[HSE] ZnS [P3m1], +2% biaxial strain in (10-10), no Poisson relaxation: theoretical direct band gap = 3.050 eV, strain energy E_s = 8.420 meV atom⁻¹, avg. in-plane stress (+ = tension) = 3.236 GPa [measured: unstrained ZnS (cubic, F-43m): band gap 3.67 eV (298 K)]
[HSE] ordered Mg0.4Cd0.6Te [R3m], (10-10)-plane biaxial strain: -3%: theoretical direct band gap = 1.937 eV, strain energy E_s = 11.87 meV atom⁻¹, avg. in-plane stress (+ = tension) = -1.831 GPa [measured: Mg0.4Cd0.6Te (alloy, F-43m): band gap 2.35 eV (film, 5 K)]
[SCAN+rVV10] AlN [Fm-3m], (001)-plane biaxial strain: +2.4%: theoretical direct band gap = 6.035 eV [measured: AlN (F-43m): smallest direct gap 5.93 eV (film, spectroscopic ellipsometry)]
[HISS] LaCoPoO6 [P312], (0001)-plane biaxial strain: +3%: theoretical direct band gap = 3.647 eV
[r²SCAN] GaAlS2Se [Cm], ε_[010] = -1.2%, uniaxial: theoretical direct band gap = 2.568 eV
[M06-SX] ordered MgS0.5Te0.5 [R3m]: theoretical direct band gap = 2.430 eV
[AM05] ordered Ga0.6Al0.4P0.4Sb0.6 [R3m]: theoretical direct band gap = 0.254 eV
[GGA-PBEsol] RbZnP [P4/nmm], keeping the KZnP lattice (remark: doubtful: the gap is so narrow that the bands may be crossed or inverted): theoretical direct band gap = 0.104 eV
[HISS] Al7P3Bi2Sb2 [R3m]: theoretical direct band gap = 0.700 eV
[MVS] MgCN2 [R-3m]: theoretical direct band gap = 5.733 eV
[LDA] NBrCl [P-1], +0.8% biaxial strain in the (100) plane: theoretical direct band gap = 1.848 eV
[HSE] InCdGaF6 [P312], (0001)-plane biaxial strain: +3.6%: theoretical direct band gap = 3.730 eV